Simulation summary

optB86b-vdW predicts that FePd3Ni3Al in P-4m2 has an electronic density of states near the Fermi level (within about 0.2 eV) of 0.766 states/eV per atom, a near-E_F spin polarization of -41.30 % and a largest local magnetic moment (spin contribution) of 3.047 Bohr magnetons.
GGA-PBE gives ordered Sn0.375Si0.625 in R3m (in the Ge3Si5 lattice) an electronic density of states near the Fermi level (within about 0.2 eV) of 0.091 states/eV per atom.
r²SCAN gives Pb2TiMoO6 in Fm-3m an electronic density of states near the Fermi level (within about 0.2 eV) of 0.287 states/eV per atom.
revPBE predicts that CoCuPt2 in P2/m has an electronic density of states near the Fermi level (within about 0.2 eV) of 1.173 states/eV per atom, an average band velocity magnitude at E_F of 2.928 10⁵ m/s, a near-E_F spin polarization of -67.93 % and a largest local magnetic moment (spin contribution) of 1.895 Bohr magnetons.
MS2 gives ZrTaSiGe in Pmm2 (at 16 GPa) an electronic density of states near the Fermi level (within about 0.2 eV) of 0.409 states/eV per atom.
WC predicts that rutile O2V in P42/mnm (+0.8% biaxial strain parallel to (001)) has an electronic density of states near the Fermi level (within about 0.2 eV) of 0.485 states/eV per atom, a near-E_F spin polarization of 89.63 % and a largest local magnetic moment (spin contribution) of 0.997 Bohr magnetons.
GGA-PBE predicts that AuPdSn8 in C222 (-3% biaxial strain parallel to (100)) (remark: doubtful) has an electronic density of states near the Fermi level (within about 0.2 eV) of 0.429 states/eV per atom and a strain energy E_s of 13.07 meV per atom.
revPBE gives GePd3Pt3Si2 in Amm2 (+2.4% biaxial strain parallel to (001)) an electronic density of states near the Fermi level (within about 0.2 eV) of 0.202 states/eV per atom.
PBE+SOC gives In2O in Pn-3m an electronic density of states near the Fermi level (within about 0.2 eV) of 0.510 states/eV per atom.
GGA-PBE predicts that Heusler VNi2Sn in Fm-3m (remark: not the ground state) has an electronic density of states near the Fermi level (within about 0.2 eV) of 1.252 states/eV per atom, an average band velocity magnitude at E_F of 1.924 10⁵ m/s, a near-E_F spin polarization of 47.89 %, a single-crystal elastic constant C11 of 159.8 GPa, a single-crystal elastic constant C12 of 161.6 GPa and a single-crystal elastic constant C44 of 59.84 GPa.
WC predicts that FeNi3 in R-3m has an electronic density of states near the Fermi level (within about 0.2 eV) of 1.159 states/eV per atom, an average band velocity magnitude at E_F of 2.777 10⁵ m/s, a near-E_F spin polarization of -69.03 % and a largest local magnetic moment (spin contribution) of 2.507 Bohr magnetons. Experiment gives FeNi3 (Pm-3m) an ordered moment of 2.97 μB (for Fe, neutron diffraction).
TPSS gives ordered Ta0.25Nb0.75N in P3m1 an electronic density of states near the Fermi level (within about 0.2 eV) of 0.266 states/eV per atom.
GGA-PBEsol predicts that AlCo2Pt in Pmmm (+1.6% biaxial strain in (100), no Poisson relaxation) has an electronic density of states near the Fermi level (within about 0.2 eV) of 1.227 states/eV per atom, an average band velocity magnitude at E_F of 2.239 10⁵ m/s, a near-E_F spin polarization of -65.89 %, a largest local magnetic moment (spin contribution) of 1.195 Bohr magnetons, a strain energy E_s of 9.677 meV per atom and a mean in-plane normal stress in the tension-positive convention of 7.609 GPa.
GGA-PBE gives Ta2Nb2CN3 in Cm an electronic density of states near the Fermi level (within about 0.2 eV) of 0.334 states/eV per atom.
GGA-PBEsol predicts that NbCo2 in Fd-3m (+1% biaxial strain in the (111) plane) has an electronic density of states near the Fermi level (within about 0.2 eV) of 1.586 states/eV per atom, a strain energy E_s of 3.573 meV per atom and a mean in-plane normal stress in the tension-positive convention of 4.848 GPa.
GGA-PBE predicts that CsCl-type PtSc has an electronic density of states near the Fermi level (within about 0.2 eV) of 0.628 states/eV per atom, an average band velocity magnitude at E_F of 6.873 10⁵ m/s, a G_H of 41.86 GPa, a Young's modulus (Voigt–Reuss–Hill average) of 114.1 GPa, a single-crystal elastic constant C11 of 177.6 GPa and a single-crystal elastic constant C12 of 118.5 GPa.
PW91 gives CHfN2Zr2 in I4mm (+1.6% biaxial strain parallel to (001)) an electronic density of states near the Fermi level (within about 0.2 eV) of 0.280 states/eV per atom, a strain energy E_s of 11.40 meV per atom and a mean in-plane normal stress in the tension-positive convention of 8.549 GPa.
GGA-PBEsol predicts that MoTa3 in P4/mmm (-2.25% biaxial strain parallel to (001)) has an electronic density of states near the Fermi level (within about 0.2 eV) of 1.052 states/eV per atom.
r²SCAN gives ordered Sn0.5Si1.5GeC in Pm an electronic density of states near the Fermi level (within about 0.2 eV) of 0.235 states/eV per atom.
PW91 predicts that N2NbZr in P-6m2 (uniaxial strain ∥ [11-20]: +4.5%) has an electronic density of states near the Fermi level (within about 0.2 eV) of 0.444 states/eV per atom and an average band velocity magnitude at E_F of 4.112 10⁵ m/s.
r²SCAN gives FeNi3Pt4 in P4mm an electronic density of states near the Fermi level (within about 0.2 eV) of 0.904 states/eV per atom, a near-E_F spin polarization of -61.01 % and a largest local magnetic moment (spin contribution) of 3.300 Bohr magnetons.
PW91 gives C15 Ir2Sc in Fd-3m an electronic density of states near the Fermi level (within about 0.2 eV) of 0.658 states/eV per atom.
r²SCAN gives C2N2Ti3V in R3m (-4.5% biaxial strain parallel to (0001)) an electronic density of states near the Fermi level (within about 0.2 eV) of 0.388 states/eV per atom, a strain energy E_s of 81.28 meV per atom and a mean in-plane normal stress in the tension-positive convention of -31.64 GPa.
rSCAN predicts that TaReSe4 in P-6m2 (at 1 GPa) has an electronic density of states near the Fermi level (within about 0.2 eV) of 0.725 states/eV per atom.